Computed values

compound; symmetry; case; method; remark; result; observed
Re3B; Cmcm; -; r2SCAN+rVV10; -; "unit-cell parameter a 2.890 Å; unit-cell parameter b 9.327 Å; lattice parameter c 7.263 Å"; a = 2.89, b = 9.313, c = 7.258 Å (diffraction, on the paper's own axes)
chalcopyrite SnCdAs2; -; -; rev-vdW-DF2; -; V/N 28.8 A^3/atom; -
corundum-type Ta2Mg4O9; P-3c1; -; r2SCAN0; -; electronic contribution to the dielectric constant 3.34; -
Ga2EuSe4; Fddd; -; PBE0; -; magnetic moment 0.00 μB per atom; -
Ni3Si; Pm-3m; -; revTPSS; -; bulk modulus 252 GPa; -
NaCl-type AgF; -; -; r2SCANh; -; V/N 14.9 A^3/atom; volume = 14.89 Å³/atom (diffraction)
Al2W3O12; Pbcn; -; revPBE+D3; "D3 may have made this false; without LO-TO splitting"; highest-frequency Γ mode without LO–TO splitting 1028 1/cm; -
gamma-Ge3N4; Fd-3m; -; AM05; -; bulk modulus 233 GPa; bulk modulus = 295 GPa (powder, high-pressure equation of state)
Sn3ZnCs2Se8; P212121; -; r2SCAN+rVV10; -; "unit-cell parameter a 7.833 Å; unit-cell parameter b 12.569 Å; lattice parameter c 18.417 Å"; a = 7.815, b = 12.653, c = 18.375 Å (293 K, diffraction, on the paper's own axes)
Mg2EuSb2; P-3m1; -; r2SCAN meta-GGA; -; V/N 29.5 A^3/atom; volume = 29.49 Å³/atom (diffraction)
Ca2CuO3; Immm; -; HSEsol; -; "elastic constant C33 291 GPa; elastic constant C44 122 GPa; elastic constant C66 44.2 GPa"; -
rock-salt LaP; Fm-3m; -; rVV10; -; unit-cell parameter a 6.089 Å; a = 6.01 Å (rock-salt)
scheelite-type BaMoO4; I41/a; -; GGA-PBE; of the electrons alone, at long wavelengths; "refractive index n 1.87; optical anisotropy Δn 0.00986"; -
La3S4; I-43d; -; r2SCAN meta-GGA; -; unit-cell parameter a 8.757 Å; a = 8.73 Å
A-type Pr2O3; P-3m1; on the r2SCAN structure; B3LYP; 4f levels left out; calculated smallest direct gap 5.95 eV; -
zinc-blende AlP; F-43m; -; MS2; -; V/N 20.5 A^3/atom; -
Zn2EuP2; P-3m1; -; r2SCAN+D4; -; E_f -0.87 eV/atom; -
brown phase CuNd2BaO5; -; -; DFT-LDA; 4f levels left out; calculated electronic band gap 0.71 eV; -
Heusler MnRh2Ge; Fm-3m; -; r2SCAN meta-GGA; -; unit-cell parameter a 6.039 Å; a = 5.993 Å (L21, 298 K)
half-Heusler SnPdHf; F-43m; -; rVV10; -; unit-cell parameter a 6.406 Å; a = 6.299 Å (diffraction)
CuCs2Cl4; Pnma; -; rev-vdW-DF2; -; "aggregate shear modulus 4.95 GPa; aggregate Young's modulus 13.4 GPa; isotropic Poisson ratio ν 0.351; elastic constant C11 26.5 GPa; elastic constant C12 6.7 GPa; elastic constant C13 12.0 GPa"; -
stibnite Sb2S3; -; -; PBE0; -; "unit-cell parameter a 12.019 Å; unit-cell parameter b 3.820 Å; lattice parameter c 11.406 Å"; a = 11.305, b = 3.836, c = 11.223 Å (225 K, diffraction, on the paper's own axes)
Pd2Si; P-62m; -; HSE06+D3; -; Debye temp. 362 K; Debye temperature = 337 K (calorimetric, low-temperature specific heat)
spinel Cr2CdO4; Fd-3m; -; LAK; -; V/N 11.8 A^3/atom; volume = 11.34 Å³/atom (diffraction)
LiAl(PO4)(OH); P-1; -; r2SCAN+rVV10; -; V/N 8.8 A^3/atom; volume = 8.90 Å³/atom (diffraction)
parawollastonite-type CdSiO3; -; -; revTPSS; -; "unit-cell parameter a 7.026 Å; unit-cell parameter b 7.311 Å; lattice parameter c 15.123 Å; angle between the a and c axes 95.10 deg"; a = 6.946, b = 7.256, c = 15.07 Å (on the paper's own axes)
A15 AuZr3; Pm-3n; -; r2SCAN+D4; -; E_f -0.37 eV/atom; -
V2CaO6; C2/m; -; optB86b-vdW; -; E_f -2.76 eV/atom; formation enthalpy = -2329.3 kJ/mol, or -2.6824 eV/atom (single crystal, 298 K)
zinc-blende InAs; F-43m; -; HSEsol; -; long-wavelength transverse optical (TO) phonon frequency 219 1/cm; zone-centre TO phonon = 218 cm⁻¹ (table mostly at 300 K)
CaC2-type KO2; -; -; revPBE; -; E_f -0.76 eV/atom; formation enthalpy = -284.93 kJ/mol, or -0.98437 eV/atom (298 K)
hcp Cd; P63/mmc; -; AM05; -; bulk modulus 54 GPa; bulk modulus = 46.7 GPa (300 K)
Bi2Mg2Ca; P-3m1; -; revPBE+D3; -; E_f -0.55 eV/atom; -